Computed values

Compound, Space group, expt., Functional, Atomic volume [Å3/atom]
Cr1 V3 W3, P-1, -, DFT-r2SCAN, 14.1
Ga3 Rh1 Sr4, Pmm2, -, DFT-r2SCAN, 29.8
Cu1 Pt2 Y2, Immm, -, DFT-r2SCAN, 20.1
full-Heusler YbNi₂Sn, -, volume = 16.04 Å³/atom (diffraction), DFT-r2SCAN, 16.3
Ge3 Sr1 Ti1, P6₃/mmc, -, DFT-r2SCAN, 21.0
Br2 Ce1 Gd1 Si2, P3m1, -, r²SCAN+rVV10, 25.7
RbCdAuSe2, Cmme, -, r²SCAN+rVV10, 28.5
Cd2 Pr1, P6/mmm, Cd2 Pr1 (P-3m1): volume = 25.29 Å³/atom (diffraction), DFT-r2SCAN, 26.1
As3 C3 Nb4 V2, C2/c, -, DFT-r2SCAN, 13.6
MnRhSn4, I422, -, DFT-r2SCAN, 20.2
Ce2 K3 Na1 O6, C2/m, -, DFT-r2SCAN, 16.7
Ga2Si2O7, C2/m, -, DFT-r2SCAN, 10.4
Ge1 Pd3 Se1, Pmc2₁, -, DFT-r2SCAN, 18.2
(NH4)2MnCl4·2H2O, I-42m, -, r²SCAN+U+rVV10, 10.6
Co1 Na3 S8 Sn3, R-3m, -, DFT-r2SCAN, 21.6
Ba6 S8 Zr1, Fm-3m, -, r²SCAN+rVV10, 32.7
CuNiFe4O8, C2/m, -, r²SCAN+U, 10.5
Ba2 Pt3 Sr2, C2/m, -, DFT-r2SCAN, 31.7
Cs2 O7 Sb4, P-1, -, DFT-r2SCAN, 22.6
Pt1 Rh1 Te4, P2/m, -, r²SCAN+rVV10, 24.5
In5 Pt3 Sc2, Cmc2₁, -, DFT-r2SCAN, 20.5
Ga2 Ir5 La2, R-3m, -, DFT-r2SCAN, 18.1
FePd2Pt3, Cmmm, -, DFT-r2SCAN, 14.8
Cl6 Cs1 Li1 Sb1, P312, -, r²SCAN+rVV10, 32.0